Computed values

PBEsol run on pyrargyrite Ag₃SbS₃ finished: cell length a = 10.64 Å, unit-cell parameter c = 9.114 Å, calculated density = 6.042 g cm⁻³, ⟨dNN⟩ = 2.418 Å [experimental value: a = 11.052, c = 8.718 Å (pyrargyrite), density = 5.85 g/cm³]
PBE run on Li2OsFeN6 in R-3, at 8 GPa finished: cell length a = 5.107 Å, unit-cell parameter c = 12.08 Å, calculated density = 6.280 g cm⁻³, ⟨dNN⟩ = 1.880 Å, minimum first-shell coordination distance d_min of Os = 1.926 Å, largest Os–ligand distance in the first coordination shell = 1.926 Å
PBE run on Ta2VMoP4 in Pm finished: cell length a = 5.802 Å, lattice constant b = 3.312 Å, unit-cell parameter c = 6.340 Å, calculated density = 8.625 g cm⁻³, ⟨dNN⟩ = 2.450 Å, angle β between the conventional lattice vectors a and c = 90.02 deg
PBE run on Ga₂AlN₃ in P3m1 finished: cell length a = 3.182 Å, unit-cell parameter c = 7.795 Å, calculated density = 5.065 g cm⁻³, ⟨dNN⟩ = 1.933 Å
PBEsol run on PtCuAl₂ in P2/m, biaxial ε∥ = -1.5%, (001) plane finished: cell length a = 4.352 Å, lattice constant b = 2.789 Å, unit-cell parameter c = 4.857 Å, calculated density = 9.415 g cm⁻³, ⟨dNN⟩ = 2.584 Å, minimum first-shell coordination distance d_min of Pt = 2.584 Å
r2SCAN run on GeSi₅N₈ in Pm, biaxial ε∥ = -1%, (001) plane finished: cell length a = 7.586 Å, lattice constant b = 2.905 Å, unit-cell parameter c = 7.707 Å, calculated density = 3.648 g cm⁻³, ⟨dNN⟩ = 1.731 Å, minimum first-shell coordination distance d_min of N = 1.711 Å
PBE run on Te₃MoO₁₂ in R3̄, biaxial ε∥ = +0.5%, (0001) plane finished: cell length a = 10.54 Å, unit-cell parameter c = 6.403 Å, calculated density = 5.425 g cm⁻³, ⟨dNN⟩ = 1.927 Å, minimum first-shell coordination distance d_min of Mo = 1.908 Å, largest Mo–ligand distance in the first coordination shell = 1.908 Å
r2SCAN run on Tl₂ClI in P4/mmm finished: cell length a = 4.807 Å, unit-cell parameter c = 6.818 Å, calculated density = 6.020 g cm⁻³, ⟨dNN⟩ = 3.399 Å
PBEsol run on MgTaNbO₆ in P4̄2₁m finished: cell length a = 4.727 Å, unit-cell parameter c = 9.165 Å, calculated density = 6.392 g cm⁻³, ⟨dNN⟩ = 1.987 Å, minimum first-shell coordination distance d_min of Mg = 2.076 Å, largest Mg–ligand distance in the first coordination shell = 2.107 Å
PBE run on Sr₂HfSnO₆ in Fm3̄m, P = 4 GPa finished: cell length a = 8.184 Å, calculated density = 6.887 g cm⁻³, ⟨dNN⟩ = 2.213 Å, minimum first-shell coordination distance d_min of Sn = 2.041 Å, largest Sn–ligand distance in the first coordination shell = 2.041 Å, ΔV/V = -2.456 %
PBE run on PtNiGeSi in Pmn2₁, [010] axis strained uniaxially by +3% finished: cell length a = 3.472 Å, lattice constant b = 5.761 Å, unit-cell parameter c = 5.894 Å, calculated density = 9.987 g cm⁻³, ⟨dNN⟩ = 2.425 Å, minimum first-shell coordination distance d_min of Ni = 2.374 Å
LDA run on PtCuSn₂ in P3̄m1, biaxial ε∥ = +1%, (0001) plane finished: cell length a = 4.108 Å, unit-cell parameter c = 5.152 Å, calculated density = 10.94 g cm⁻³, ⟨dNN⟩ = 2.634 Å, minimum first-shell coordination distance d_min of Sn = 2.691 Å, largest Sn–ligand distance in the first coordination shell = 2.706 Å
PBE run on ScGa2BN4 in Pm finished: cell length a = 5.055 Å, lattice constant b = 3.166 Å, unit-cell parameter c = 5.450 Å, calculated density = 4.786 g cm⁻³, ⟨dNN⟩ = 1.776 Å, angle β between the conventional lattice vectors a and c = 91.85 deg
PBE run on Sn₃SiO₈ in R3̄ finished: cell length a = 6.977 Å, unit-cell parameter c = 8.916 Å, calculated density = 6.789 g cm⁻³, ⟨dNN⟩ = 1.922 Å, minimum first-shell coordination distance d_min of Si = 1.849 Å, largest Si–ligand distance in the first coordination shell = 1.849 Å
PBE+U run on Co₃MnSiO₇ in P6₃ finished: cell length a = 7.825 Å, unit-cell parameter c = 4.847 Å
r2SCAN run on W2MoS9 in Cmmm finished: cell length a = 9.066 Å, lattice constant b = 15.70 Å, unit-cell parameter c = 4.658 Å, calculated density = 3.768 g cm⁻³, ⟨dNN⟩ = 2.331 Å, minimum first-shell coordination distance d_min of Mo = 2.329 Å
PBE+D3(BJ) run on In₃GaTe₂Se₂ in P3m1, biaxial ε∥ = -1.6%, (0001) plane finished: cell length a = 4.054 Å, unit-cell parameter c = 16.93 Å, calculated density = 5.703 g cm⁻³, ⟨dNN⟩ = 2.698 Å, minimum first-shell coordination distance d_min of In = 2.632 Å, largest In–ligand distance in the first coordination shell = 2.805 Å
PBEsol run on SiC in I4̄m2, biaxial ε∥ = -2%, (001) plane finished: cell length a = 2.900 Å, unit-cell parameter c = 24.45 Å, calculated density = 3.238 g cm⁻³, ⟨dNN⟩ = 1.798 Å, minimum first-shell coordination distance d_min of C = 1.688 Å, largest C–ligand distance in the first coordination shell = 1.866 Å [experimental value: unstrained SiC (hexagonal, P63mc): density = 3.2 g/cm³ (300 K)]
rev-vdW-DF2 run on SnGe4STe4 in R3m finished: cell length a = 4.192 Å, unit-cell parameter c = 53.47 Å, calculated density = 5.827 g cm⁻³, ⟨dNN⟩ = 2.825 Å, minimum first-shell coordination distance d_min of Te = 2.842 Å, largest Te–ligand distance in the first coordination shell = 3.217 Å
PBE+D3(BJ) run on 1T'-TaTe₂ in C2/m, biaxial ε∥ = +1.6%, (001) plane finished: cell length a = 14.72 Å, lattice constant b = 3.663 Å, unit-cell parameter c = 9.233 Å, calculated density = 9.324 g cm⁻³, ⟨dNN⟩ = 2.746 Å, minimum first-shell coordination distance d_min of Te = 2.673 Å [experimental value: TaTe2 (C2/m): a = 14.76, b = 3.63, c = 9.32 Å (X-ray diffraction at room temperature, on the paper's own axes); unstrained TaTe2 (monoclinic, C2/m): density = 9.4 g/cm³ (298 K)]
PBE run on Li2NbBiO6 in R-3 finished: cell length a = 5.266 Å, unit-cell parameter c = 14.46 Å, calculated density = 5.905 g cm⁻³, ⟨dNN⟩ = 1.988 Å
PBEsol run on HfTiN2 in P-6m2, +2% uniaxial strain along [1-100] finished: cell length a = 3.071 Å, unit-cell parameter c = 5.210 Å, calculated density = 10.05 g cm⁻³, ⟨dNN⟩ = 2.165 Å, minimum first-shell coordination distance d_min of Hf = 2.213 Å, largest Hf–ligand distance in the first coordination shell = 2.237 Å
PBEsol run on Ag₃CuNi₂Sn₂ in Pm, biaxial ε∥ = -2%, (001) plane finished: cell length a = 6.533 Å, lattice constant b = 4.171 Å, unit-cell parameter c = 8.990 Å, calculated density = 10.06 g cm⁻³, ⟨dNN⟩ = 2.615 Å, minimum first-shell coordination distance d_min of Ni = 2.478 Å
r2SCAN run on HfZrSn₂Te₈, nanosheet finished: cell length a = 4.040 Å, lattice constant b = 14.32 Å, ⟨dNN⟩ = 2.901 Å, height difference Δz between the highest and lowest atoms = 3.625 Å, minimum first-shell coordination distance d_min of Hf = 2.849 Å, largest Hf–ligand distance in the first coordination shell = 2.949 Å